First-principles data

According to PET-MAD-S 1.6 (machine-learned potential), TiAgF$_{6}$ (space group Fm$\bar{3}$m) has a formation energy of -2.7 eV atom⁻¹.
At the LDA level, Sc6SeTe8 (space group P3m1) shows a computed band gap of 0.4 eV.
At the GGA-PBEsol level, GaAlPSb (space group P3m1) (+2.25% shear strain between [0001] and [11-20]) shows a lowest zone-center optical phonon frequency (negative if imaginary) of 51.43 cm-1.
According to HSE, CoRu5Sn6 (space group C2/m) (+2.4% biaxial strain in the (001) plane, other dimensions held) (remark: doubtful: the cell isn't fully relaxed) has an electronic density of states near the Fermi level (within about 0.4 eV) of 0.331 states/eV per atom, a spin polarization near the Fermi level of -27.15 %, a maximum atom-resolved spin moment of 2.004 Bohr magnetons, an energy difference ΔE with respect to the unstrained lattice of -3.664 meV/atom and a mean in-plane stress (negative in compression) of 6.653 GPa.
According to r²SCAN, Li$_{2}$MnTeO$_{6}$ (space group R3) (spins parallel) has a magnetic moment per atom of 0.3 μB per atom.
According to r²SCAN, LiZn2SbSe4 (space group I-42m) has a hole effective mass (harmonic mean over directions) of 0.735 m_e.
At the SevenNet-l3i5 (machine-learned potential) level, MgCu$_{2}$SnTe$_{4}$ (space group Amm2) shows a bulk modulus B of 40 GPa.
According to LDA, Zr2PtNiSi4 (space group Pm) has an electronic density of states near the Fermi level (within about 0.4 eV) of 0.519 states/eV per atom.
According to GGA-PBEsol, MgMnSe$_{2}$ (space group P$\bar{4}$m2) (+2% biaxial strain in the (001) plane) has a computed band gap of 0.8 eV.
According to HSE, TaPd$_{9}$Ga$_{2}$ (space group I4/mmm) (I4/mmm order with 67% unlike pairs) (remark: doubtful: it includes the strain energy of another functional's geometry) has an E − E(P4/mmm ordering) of 21.32 meV/atom.
According to r²SCAN, InPSTe$_{2}$ (space group Imm2) (at 2 GPa) has a largest S–ligand distance in the first coordination shell of 2.878 angstrom and a ΔV/V of -9.195 %.
At the HLE17 level, NiCoAl2 (space group P4/mmm) shows a magnetic moment per atom of 0.2 μB per atom.
At the HSE level, YLuN$_{2}$ (space group P$\bar{3}$m1) (+1.2% biaxial strain in the (0001) plane) shows an atomic volume of 14 A^3/atom.
According to GGA-PBEsol, Mg$_{2}$CuAlTe$_{4}$ (space group I$\bar{4}$2m) has a lowest zone-center optical phonon frequency (negative if imaginary) of 51.66 cm-1, a mean high-frequency relative permittivity of 7.539 and a n$_{∞}$ (orientational average) of 2.746.
Experimentally, AgAlTe2 (I-42d) has a band gap of 2.27 eV (300 K, room-temperature measurement quoted from Tell et al.). At the LDA level, chalcopyrite silver aluminum telluride shows a computed E$_{g}$^dir of 0.971 eV.
According to HSE, NaLiZnTe2 (space group P3m1) (+1.5% biaxial strain in the (0001) plane) has a computed band gap of 1.7 eV.
At the PET-OMat-S (machine-learned potential) level, CuWS$_{2}$Se$_{2}$ (space group P$\bar{3}$m1) (remark: doubtful: it includes the strain energy of another functional's geometry) shows a formation energy of 0.0 eV atom⁻¹.
Experiment gives unstrained GaAs (F-43m) a volume of 22.59 Å³/atom (diffraction). At the bond-order (force field) level, SC16 gallium arsenide (+1% uniaxial strain along [110]) shows an atomic volume of 21 A^3/atom.
According to PBEsol+SOC, TaFe (space group Pm$\bar{3}$m) (spins up-up-down-down) has a magnetic moment per atom of 0.0 μB per atom.
According to r²SCAN, Nb3Ge2 (space group P4/mbm) has an atomic volume of 17 A^3/atom.
According to LDA, NaRhSe$_{2}$ (space group R$\bar{3}$m) has a formation energy of -0.7 eV atom⁻¹.
At the rSCAN level, tantalum diarsenide (space group C2/m) (remark: doubtful: it includes the strain energy of another functional's geometry) shows a formation energy of -0.5 eV atom⁻¹.
At the SevenNet-0 (machine-learned potential) level, Ag$_{7}$Cu (space group Fm$\bar{3}$m) shows a bulk modulus B of 93 GPa.
According to HSE, MgSnSb$_{2}$ (space group I$\bar{4}$2d) has a computed band gap of 1.0 eV.
According to r²SCAN, Hf2Ni4ZnGa (space group P-3m1) (-1.6% uniaxial strain along [1-100]) has a computed band gap of 0.0 eV.
According to GGA-PBEsol, LaBi$_{2}$ (space group Cmce) has an electronic density of states near the Fermi level (within about 0.4 eV) of 0.499 states/eV per atom and a relative energy E$_{rel}$ (reference: Cmcm structure) of 28.24 meV/atom.
At the r²SCAN level, Ti$_{4}$Ru$_{6}$Bi$_{2}$SbAs (space group Cm) (-2% biaxial strain in the (001) plane) shows a largest Sb–ligand distance in the first coordination shell of 3.138 angstrom and a strain perpendicular to the (001) plane of 1.868 %.
According to TASK, scheelite-type yttrium orthovanadate has a hole effective mass (harmonic mean over directions) of 2.467 m_e.
At the PET-MAD-S 1.6 (machine-learned potential) level, MgAl$_{2}$Se$_{2}$Te$_{2}$ (space group C2) shows an atomic volume of 29 A^3/atom.
According to PBEsol+DMFT, VAu (space group P4/mmm) has a max. long-lived d moment (PM state) of 1.136 Bohr magnetons, a maximum equal-time d-shell moment of 2.271 Bohr magnetons and a mass enhancement m*/m of 2.073.
At the DD-r2SCANH level, Rb$_{4}$AuI$_{2}$Cl (space group P$\bar{1}$) shows a computed band gap of 5.0 eV.
At the GGA-PBEsol level, WFe$_{3}$Ni$_{4}$ (space group I4/mmm) (at 8 GPa) shows a ΔV/V of -3.198 %.